DFT results

Calculations on GeNi2O4 (I-42m) (on the lattice of GeCu2O4) with DFT (PBE) (remark: doubtful) yield a net magnetic moment of 0.0 μB/atom.
With r2SCAN+rVV10, we obtain for ZnFeSe$_2$ (P$\bar{4}$m2, tetragonal) (remark: not the ground state) a net magnetic moment of 1.0 μB/atom.
With LDA+U, we obtain for TiCrI6 (R3) a net magnetic moment of 0.5 μB/atom.
Calculations on TaVSn2S6TeSe (P3m1) with DFT (r2SCAN) yield a net magnetic moment of 0.1 μB/atom.
With DFT (PBE), we obtain for TmNi2B2C (I4/mmm) a net magnetic moment of 0.2 μB/atom.
Calculations on NaMnSbO$_4$ (P4$_3$22, tetragonal) with DFT (r2SCAN) yield a net magnetic moment of 0.0 μB/atom.
Calculations on CuZn$_3$O$_4$ (P3m1, trigonal) with DFT-LDA yield a net magnetic moment of 0.0 μB/atom.
Calculations on CrNb3S6 (P6322) with BLYP yield a net magnetic moment of 0.3 μB/atom. As measured, it has a net moment of 0.29 μB/atom (give or take 0.1, with its helix polarised by a field, at a low temperature, by magnetometry, on a single crystal).
With PBE+U, we obtain for Li2Co3SbO8 (R-3m) a net magnetic moment of 0.0 μB/atom.
With DFT (PBE), we obtain for AlMoCo$_6$ (P$\bar{6}$m2, hexagonal) a net magnetic moment of 0.6 μB/atom.
With DFT-LDA, we obtain for VSnS$_2$Se$_2$ (P3m1, trigonal) (+1.6% biaxial strain parallel to (0001)) a net magnetic moment of 0.2 μB/atom.
Calculations on FeTaTe$_4$ (P2/m, monoclinic) with LAK yield a net magnetic moment of 0.4 μB/atom.
Calculations on a sheet of CrSBr with PBEsol+U yield a net magnetic moment of 1.0 μB/atom.
Calculations on PbFCl-type samarium oxychloride with DFT (r2SCAN) yield a net magnetic moment of 1.7 μB/atom.
With DFT (PBE), we obtain for ZrCrNbN$_3$ (Imm2, orthorhombic) a net magnetic moment of 0.4 μB/atom.
Calculations on TiW$_3$Co$_8$ (P$\bar{4}$m2, tetragonal) with DFT (PBEsol) yield a net magnetic moment of 0.2 μB/atom.
Calculations on a free-standing 2D crystal of CoBr$_2$ (cobalt(II) bromide) (lattice fixed to that of CoCl$_2$) with DFT (PBE) yield a net magnetic moment of 1.0 μB/atom.
Calculations on MnCoPd$_3$Ni$_3$ (P$\bar{4}$m2, tetragonal) with DFT (r2SCAN) yield a net magnetic moment of 1.2 μB/atom.
Calculations on NbV$_3$O$_8$ (Pmmm, orthorhombic) (under +4.5% shear between [100] and [010]) with DFT (PBE) yield a net magnetic moment of 0.3 μB/atom.
Calculations on MnBi$_2$P$_2$I$_2$ (R$\bar{3}$m, rhombohedral) with DFT (PBE) yield a net magnetic moment of 0.7 μB/atom.
With PBE+U, we obtain for Ba$_3$CrNiO$_6$ (R$\bar{3}$c, rhombohedral) a net magnetic moment of 0.0 μB/atom.
Calculations on CuMn$_2$BiTe$_4$ (Cm, monoclinic) with DFT-LDA yield a net magnetic moment of 1.2 μB/atom.
With DFT (PBE), we obtain for MnHg$_2$S$_3$ (I$\bar{4}$m2, tetragonal) (+1.5% biaxial strain parallel to (100)) a net magnetic moment of 0.0 μB/atom.
With DFT-LDA, we obtain for Cu$_2$VN$_2$Br (P$\bar{6}$m2, hexagonal) a net magnetic moment of 0.0 μB/atom.